Simulation summary

PdDy₂Tb (Pnma) by r2SCAN (remark: 4f moments left out) → maximum local magnetic moment 0.05 μ_B, magnetic polarization J 0.06 T, magnitude of the spin polarisation of the Fermi-level density of states 6 %, energy advantage of parallel spin alignment over the best alternative arrangement 6 meV per magnetic atom
Nd2ZnIrO6 (P21/c) by r2SCAN (remark: 4f moments left out) → maximum local magnetic moment 0.45 μ_B, magnetic polarization J 0.00 T, energy advantage of parallel spin alignment over the best alternative arrangement -3 meV per magnetic atom [measured: ordered moment = 2.4 μB (monoclinic double perovskite, for Nd, 4 K, neutron powder diffraction)]
WFe2 (P63/mmc) by r2SCAN → maximum local magnetic moment 2.66 μ_B, magnetic polarization J 1.56 T, magnitude of the spin polarisation of the Fermi-level density of states 10 %, energy advantage of parallel spin alignment over the best alternative arrangement 43 meV per magnetic atom
W₅V₄Mg (P4/mmm) by r2SCAN (remark: the magnetic order is undecided) → maximum local magnetic moment 0.29 μ_B, magnetic polarization J 0.09 T, magnitude of the spin polarisation of the Fermi-level density of states 3 %, energy advantage of parallel spin alignment over the best alternative arrangement 3 meV per magnetic atom
MnZnO₃ (R3̄) by r2SCAN (remark: the magnetic order is undecided) → maximum local magnetic moment 2.52 μ_B, magnetic polarization J 0.72 T, energy advantage of parallel spin alignment over the best alternative arrangement 0.0 meV per magnetic atom
Sc₅Se₄ (I4/m) by r2SCAN (remark: the magnetic order is undecided) → maximum local magnetic moment 0.26 μ_B, magnetic polarization J 0.00 T, magnitude of the spin polarisation of the Fermi-level density of states 0.00 %, energy advantage of parallel spin alignment over the best alternative arrangement -2 meV per magnetic atom
Ta₆Cu₁₁O₂₆ (P1̄) by r²SCAN+U → maximum local magnetic moment 0.73 μ_B, magnetic polarization J 0.00 T, energy advantage of parallel spin alignment over the best alternative arrangement -10 meV per magnetic atom
Fe₄ErB (P6/mmm) by r2SCAN (remark: 4f moments left out) → maximum local magnetic moment 2.78 μ_B, magnetic polarization J 1.26 T, magnitude of the spin polarisation of the Fermi-level density of states 9 %, energy advantage of parallel spin alignment over the best alternative arrangement 26 meV per magnetic atom [measured: saturation moment per atom = 0.347 μB (CeCo4B type, 4.2 K)]
CrLi₄Cl₆F (F4̄3m) by r²SCAN+U → maximum local magnetic moment 2.75 μ_B, magnetic polarization J 0.00 T, energy advantage of parallel spin alignment over the best alternative arrangement -1 meV per magnetic atom
Ti₂Sc₂N₃ (C2/m) by r2SCAN → maximum local magnetic moment 0.32 μ_B, magnetic polarization J 0.16 T, magnitude of the spin polarisation of the Fermi-level density of states 30 %, energy advantage of parallel spin alignment over the best alternative arrangement 12 meV per magnetic atom
La3Y2Bi3 (P63/mcm) by r²SCAN+rVV10 (remark: the magnetic order is undecided) → maximum local magnetic moment 0.36 μ_B, magnetic polarization J 0.00 T, magnitude of the spin polarisation of the Fermi-level density of states 0.00 %, energy advantage of parallel spin alignment over the best alternative arrangement -1 meV per magnetic atom
Ti₃ScAs₂ (I4mm) by r²SCAN+rVV10 → maximum local magnetic moment 0.50 μ_B, magnetic polarization J 0.00 T, magnitude of the spin polarisation of the Fermi-level density of states 0.00 %, energy advantage of parallel spin alignment over the best alternative arrangement -16 meV per magnetic atom
CoCaSrN₂ (C2/m) by r2SCAN → maximum local magnetic moment 1.67 μ_B, magnetic polarization J 0.00 T, energy advantage of parallel spin alignment over the best alternative arrangement -152 meV per magnetic atom
La3Ir3O11 (Pn-3) by r2SCAN (remark: the magnetic order is undecided) → maximum local magnetic moment 0.44 μ_B, magnetic polarization J 0.03 T, magnitude of the spin polarisation of the Fermi-level density of states 41 %, energy advantage of parallel spin alignment over the best alternative arrangement -12 meV per magnetic atom
Gd₂ICl₅ (Pm) by r2SCAN (remark: the magnetic order is undecided) → maximum local magnetic moment 6.98 μ_B, magnetic polarization J 0.70 T, energy advantage of parallel spin alignment over the best alternative arrangement 0.0 meV per magnetic atom
Mo₂ScO₆ (P2₁/c) by r2SCAN → maximum local magnetic moment 0.14 μ_B, magnetic polarization J 0.06 T, magnitude of the spin polarisation of the Fermi-level density of states 2 %